Simulation summary

TiTa3NbC4 (Cm) was studied in PBEsol, where its volume equals 11.9 Å³/atom. Within PBEsol, the Os-Ru-Al compound OsRuAl4 (Pmc2_1, orthorhombic) is found to have a volume of 13.9 Å³/atom. Within PBEsol, the lithium magnesium nickel hydride LiMg2Ni3H9 (P-3m1, trigonal) is found to have a volume of 7.0 Å³/atom. TlIn4I5 (Immm) was studied in r2SCAN, where its volume equals 42.7 Å³/atom. Within PBEsol, AgNbSeS2 (Cmc2_1, orthorhombic) is found to have a volume of 18.4 Å³/atom. Within r2SCAN, CdSiO3 (R-3) is found to have a volume of 10.4 Å³/atom. In the lab, CdSiO3 (P21/c) shows a volume of 12.62 Å³/atom (293 K, diffraction). Within PET-OMat-S (machine-learned potential), the Ni-Cu-Al compound NiCuAl2 (Fm-3m, cubic) is found to have a volume of 12.5 Å³/atom. La2PdPtPAsO2 (Pmm2, orthorhombic) was studied in r2SCAN, where its volume equals 18.3 Å³/atom.